Computed values

KPuO₅C (P6₃/mmc) was studied in r2SCAN meta-GGA, where its Pugh's ratio B/G equals 1.37, its v_l equals 3.75 km/s, its transverse wave speed c_T equals 2.28 km/s, its Debye velocity equals 2.52 km/s, its T_Debye equals 312 K and its amorphous limit of the lattice thermal conductivity equals 0.80 W m-1 K-1.
BiCu₂O₄ (bismuth copper oxide) (I4₁/a) was studied in r2SCAN meta-GGA, where its Pugh's ratio B/G equals 3.25, its v_l equals 5.20 km/s, its transverse wave speed c_T equals 2.43 km/s, its Debye velocity equals 2.74 km/s, its T_Debye equals 360 K and its amorphous limit of the lattice thermal conductivity equals 1.1 W m-1 K-1.
Within r2SCAN meta-GGA, the La-Cu-Sn compound La₃Cu₂Sn₄ (C2/m) (remark: metallic, and in good metals electrons carry most of the heat) is found to have a Pugh's ratio B/G of 1.66, a v_l of 4.16 km/s, a transverse wave speed c_T of 2.40 km/s, a Debye velocity of 2.67 km/s, a T_Debye of 266 K and an amorphous limit of the lattice thermal conductivity of 0.56 W m-1 K-1.
Within r2SCAN+rVV10, AgB₂AsO₆ (C2/c) is found to have a Pugh's ratio B/G of 1.85, a v_l of 4.26 km/s, a transverse wave speed c_T of 2.39 km/s, a Debye velocity of 2.66 km/s, a T_Debye of 349 K and an amorphous limit of the lattice thermal conductivity of 0.98 W m-1 K-1.
ordered Mn₃Ga₀.₅Al₀.₅ (P4/mmm) was studied in r2SCAN meta-GGA (remark: metallic, and in good metals electrons carry most of the heat), where its Pugh's ratio B/G equals 1.49, its v_l equals 5.01 km/s, its transverse wave speed c_T equals 2.98 km/s, its Debye velocity equals 3.30 km/s, its T_Debye equals 406 K and its amorphous limit of the lattice thermal conductivity equals 1.0 W m-1 K-1.
Mn₃IrSi (manganese iridium silicide) (P2₁3) was studied in r2SCAN meta-GGA (remark: metallic, and in good metals electrons carry most of the heat), where its Pugh's ratio B/G equals 1.84, its v_l equals 5.24 km/s, its transverse wave speed c_T equals 2.94 km/s, its Debye velocity equals 3.28 km/s, its T_Debye equals 406 K and its amorphous limit of the lattice thermal conductivity equals 1.1 W m-1 K-1. Measurements on it find a Debye temperature of 450 K (polycrystal, calorimetric, low-temperature heat capacity).
Within r2SCAN meta-GGA, Mg3Ga5 (Cmcm) (remark: metallic, and in good metals electrons carry most of the heat) is found to have a Pugh's ratio B/G of 2.30, a v_l of 4.39 km/s, a transverse wave speed c_T of 2.30 km/s, a Debye velocity of 2.58 km/s, a T_Debye of 287 K and an amorphous limit of the lattice thermal conductivity of 0.70 W m-1 K-1.
Within r2SCAN meta-GGA, Co₃Ge (cobalt germanide) (Cmcm) (remark: metallic, and in good metals electrons carry most of the heat) is found to have a Pugh's ratio B/G of 2.64, a v_l of 5.62 km/s, a transverse wave speed c_T of 2.82 km/s, a Debye velocity of 3.16 km/s, a T_Debye of 420 K and an amorphous limit of the lattice thermal conductivity of 1.2 W m-1 K-1.
Ti₄C₂AsS (P6̄m2) was studied in r2SCAN meta-GGA (remark: metallic, and in good metals electrons carry most of the heat), where its Pugh's ratio B/G equals 1.48, its v_l equals 8.22 km/s, its transverse wave speed c_T equals 4.90 km/s, its Debye velocity equals 5.43 km/s, its T_Debye equals 689 K and its amorphous limit of the lattice thermal conductivity equals 1.8 W m-1 K-1.
NiPt (P4/nmm) was studied in r2SCAN meta-GGA (remark: metallic, and in good metals electrons carry most of the heat), where its Pugh's ratio B/G equals 2.59, its v_l equals 4.74 km/s, its transverse wave speed c_T equals 2.39 km/s, its Debye velocity equals 2.68 km/s, its T_Debye equals 339 K and its amorphous limit of the lattice thermal conductivity equals 0.96 W m-1 K-1.
Within r2SCAN meta-GGA, perovskite OsSrO₃ (Pnma) (remark: metallic, and in good metals electrons carry most of the heat) is found to have a Pugh's ratio B/G of 2.71, a v_l of 5.83 km/s, a transverse wave speed c_T of 2.90 km/s, a Debye velocity of 3.25 km/s, a T_Debye of 419 K and an amorphous limit of the lattice thermal conductivity of 1.2 W m-1 K-1.
K2NdP2S7 (P21/c) was studied in r2SCAN+rVV10, where its Pugh's ratio B/G equals 2.18, its v_l equals 3.81 km/s, its transverse wave speed c_T equals 2.03 km/s, its Debye velocity equals 2.27 km/s, its T_Debye equals 231 K and its amorphous limit of the lattice thermal conductivity equals 0.51 W m-1 K-1.
Within r2SCAN meta-GGA, SrMnNiGe2 (I-4m2) (remark: metallic, and in good metals electrons carry most of the heat) is found to have a Pugh's ratio B/G of 1.61, a v_l of 4.66 km/s, a transverse wave speed c_T of 2.72 km/s, a Debye velocity of 3.01 km/s, a T_Debye of 337 K and an amorphous limit of the lattice thermal conductivity of 0.79 W m-1 K-1.
Within r2SCAN meta-GGA, BiZn2SbO6 (R3) is found to have a Pugh's ratio B/G of 2.26, a v_l of 5.07 km/s, a transverse wave speed c_T of 2.67 km/s, a Debye velocity of 2.99 km/s, a T_Debye of 377 K and an amorphous limit of the lattice thermal conductivity of 1.0 W m-1 K-1.
Within r2SCAN+rVV10, MgK₂GeSe₄ (I4̄2m) is found to have a Pugh's ratio B/G of 1.65, a v_l of 3.59 km/s, a transverse wave speed c_T of 2.08 km/s, a Debye velocity of 2.30 km/s, a T_Debye of 231 K and an amorphous limit of the lattice thermal conductivity of 0.49 W m-1 K-1.
Within r2SCAN meta-GGA, the Ba-Zn-Ga compound Ba₅ZnGa₂ (I4/mcm) (remark: metallic, and in good metals electrons carry most of the heat) is found to have a Pugh's ratio B/G of 2.12, a v_l of 2.56 km/s, a transverse wave speed c_T of 1.38 km/s, a Debye velocity of 1.54 km/s, a T_Debye of 132 K and an amorphous limit of the lattice thermal conductivity of 0.25 W m-1 K-1.